DFT results

orthorhombic In$_2$Ga$_3$As$_2$Bi$_3$ (No. 44) by mBEEF → calculated electronic band gap 0.0 eV
orthorhombic InGa$_3$PSb$_3$ (No. 38), (100) biaxial strain, ε = -1.5% by TASK → calculated electronic band gap 0.7 eV
chalcopyrite cadmium tin diarsenide by mBEEF → calculated electronic band gap 0.0 eV; vs experiment: band gap = 0.26 eV (chalcopyrite)
cubic perovskite TlNiF$_3$, (110) biaxial strain, ε = +2% by DFT-HSE06 → calculated electronic band gap 4.4 eV
C22H12S4 (P-1), at 1 GPa by HSE06+D3 → calculated electronic band gap 2.3 eV
rhombohedral AlGaO$_3$ (No. 161) by DFT-PBEsol → calculated electronic band gap 3.9 eV; vs experiment: AlGaO3 (alloy, R-3c): band gap = 6.45 eV (film, XPS energy-loss onset)
tetragonal TaFe$_2$Al (No. 123) by MGGAC → calculated electronic band gap 0.0 eV
Na4Ga3Ge (Pmm2) by MS0 → calculated electronic band gap 0.0 eV
ZrTi3Ni4In2Sb2 (C2) by r2SCAN0 → calculated electronic band gap 1.3 eV
tetragonal U$_2$RuGa$_8$ (No. 123), +0.8% strain applied along the [001] axis by DFT-HSE06 (remark: not the ground state) → calculated electronic band gap 0.0 eV
orthorhombic HfTe$_5$ (hafnium pentatelluride) (No. 63), -4.5% strain applied along the [100] axis by SCAN+rVV10 → calculated electronic band gap 0.0 eV; vs experiment: unstrained HfTe5 (Cmcm): band gap = 0.01 eV (single crystal, 4.2 K, magneto-infrared Landau level spectroscopy)
monoclinic Ag$_2$CdSiS$_2$Se$_2$ (No. 5) by DFT-PBEsol → calculated electronic band gap 0.6 eV
hexagonal SnO (tin(II) oxide) (No. 186), in the PbO lattice by DD-r2SCANH → calculated electronic band gap 2.4 eV; vs experiment: unstrained SnO (P4/nmm): band gap = 0.7 eV
rhombohedral CrGaB$_2$O$_6$ (No. 148), +0.75% strain applied along the [0001] axis by DFT-HSE06 → calculated electronic band gap 5.1 eV
Ti2Ta3V3 (Immm), on the lattice of Ti2Ta3Nb3 by DFT (LDA) → calculated electronic band gap 0.0 eV
cubic UAgCu$_4$ (No. 216) by DFT-HSE06 (remark: not the ground state) → calculated electronic band gap 0.0 eV; vs experiment: band gap = 0 eV (a metal, no gap)
trigonal RbZnInCl$_6$ (No. 149), in the CsZnInCl$_6$ lattice by evGW0@r2SCAN → calculated electronic band gap 6.9 eV
SO2 (Aea2) by r2SCAN+D3(BJ) → calculated electronic band gap 2.9 eV
tetragonal Sc$_2$FeAl$_4$Si$_2$ (No. 139) by DFT-HSE06 → calculated electronic band gap 0.0 eV
tetragonal Ba$_2$ZrGeO$_6$ (No. 123) by DFT (LDA) → calculated electronic band gap 2.8 eV
rhombohedral KBrF$_6$ (potassium hexafluorobromate(V)) (No. 166) by DFT-HSE06 → calculated electronic band gap 4.9 eV
rhombohedral Ca$_3$Al$_2$S$_5$Se (No. 146) by AK13 → calculated electronic band gap 3.2 eV
trigonal Sr$_3$Fe$_2$SnSe$_9$ (No. 164) by DFT-HSE06 → calculated electronic band gap 0.0 eV
cubic LiLaNiSi (No. 216) by DFT-HSE06 → calculated electronic band gap 0.8 eV
rhombohedral Sc$_5$InGaN$_7$ (No. 160) by TASK → calculated electronic band gap 1.2 eV
cubic Ba$_2$FePbO$_6$ (No. 225), at 3 GPa by LDA+U+SOC (remark: not the ground state) → calculated electronic band gap 0.0 eV
tetragonal InVO$_4$ (indium orthovanadate) (No. 88), +4.5% shear, axes [100] and [001] by DFT-HSE06 → calculated electronic band gap 3.2 eV
trigonal CsYMnCl$_6$ (No. 163) by BEEF-vdW → calculated electronic band gap 2.8 eV
rhombohedral Hf$_5$C$_4$N (No. 166) by DFT-HSE06 → calculated electronic band gap 0.0 eV
Cs2SnCl2At2 (I4/mmm), at 2 GPa by HSE12 → calculated electronic band gap 2.0 eV
SrCaAg2O4 (C2/c) by sX-LDA → calculated electronic band gap 1.5 eV
cubic Co$_3$GaC (No. 221) by DFT-HSE06 → calculated electronic band gap 0.0 eV